Computed values

[PBEsol] cinnabar-type CdTe (P3121), -0.5% uniaxial strain along [1-100]: volume = 30.3 Å³/atom [measured: unstrained CdTe (F-43m): volume = 34.01 Å³/atom (diffraction)]
[PBEsol+D3(BJ)] Li₂BeSiTe₄ (I-4), pressure: 6 GPa: volume = 22.5 Å³/atom
[PET-OMAD-S (machine-learned potential)] WTiSiGe3 (C2): volume = 14.7 Å³/atom
[PET-MAD-S 1.6 (machine-learned potential)] Cu₂ZnPbO₄ (C2/m): volume = 13.4 Å³/atom
[PBEsol] ZrNb2AlC2 (P63/mmc): volume = 13.8 Å³/atom
[LC-ωPBE+SOC] In₂Al₅Sb₄As₃ (R3m): volume = 26.8 Å³/atom
[r²SCAN] BeCuGe2As4 (I-42m): volume = 20.5 Å³/atom
[PET-OMat-S (machine-learned potential)] Li₂RbPSe₄ (I-42m): volume = 26.7 Å³/atom
[N12] copper(I) tetracyanoborate (P-43m), -2.4% (111) biaxial strain: volume = 15.3 Å³/atom
[MACE-MPA-0 (machine-learned potential)] CsKAgSb (P2₁/m), -2.4% (001) biaxial strain: volume = 39.0 Å³/atom
[PBEsol] Rb2K2BeAsP (R3m), -3% uniaxial strain along [11-20]: volume = 33.8 Å³/atom
[vdW-DF3-opt2] CaY₂SnC (P4/mmm): volume = 23.3 Å³/atom
[r²SCAN+rVV10] BiBr3 (C2/m): volume = 35.3 Å³/atom [measured: volume = 36.37 Å³/atom (diffraction)]
[r²SCAN] MgGeZn₂S₂O₂ (Pmm2): volume = 18.5 Å³/atom
[LDA] Ga2AsSb (I-42d): volume = 24.9 Å³/atom
[optPBE-vdW] BaHgGa2Al (I-4m2): volume = 24.8 Å³/atom
[LDA] ScSH (P-6m2): volume = 11.6 Å³/atom
[vdW-DF3-opt2] beryllium telluride (F-43m), +0.5% uniaxial strain parallel to [001]: volume = 22.2 Å³/atom
[PBEsol] Ba₂IrNiO₆ (Fm-3m): volume = 12.6 Å³/atom
[rMS-RPBEl] HfAu₄Ga (Cmmm): volume = 17.4 Å³/atom
[HSE06] SnSiGe₂ (Pm): volume = 25.0 Å³/atom
[HSE06] BaMgO₂ (P4/nmm), pressure: 8 GPa: volume = 14.0 Å³/atom
[r²SCAN] Hf₂InN (P6₃/mmc): volume = 16.7 Å³/atom
[PET-OMat-S (machine-learned potential)] Ag₂Ni₃In (R-3m): volume = 15.0 Å³/atom
[PBEsol] Cs₂CaMgF₆ (Fm-3m): volume = 16.1 Å³/atom
[HSEsol] Ga3AsSb2 (Pmm2): volume = 26.0 Å³/atom
[LDA] YPSe₄ (P-1), pressure: 1.5 GPa: volume = 23.7 Å³/atom
[LDA] InAl₃N₃P (Amm2): volume = 13.4 Å³/atom
[r²SCAN] BaGeAs (P-6m2): volume = 29.1 Å³/atom
[SevenNet-l3i5 (machine-learned potential)] Sc₃PS₂ (Immm): volume = 18.3 Å³/atom
[LDA] HfTi₂ (P6/mmm): volume = 17.6 Å³/atom
[MACE-MPA-0 (machine-learned potential)] SiO2 (Ibam): volume = 13.8 Å³/atom [measured: SiO2 (P3221): volume = 12.58 Å³/atom (298 K, diffraction)]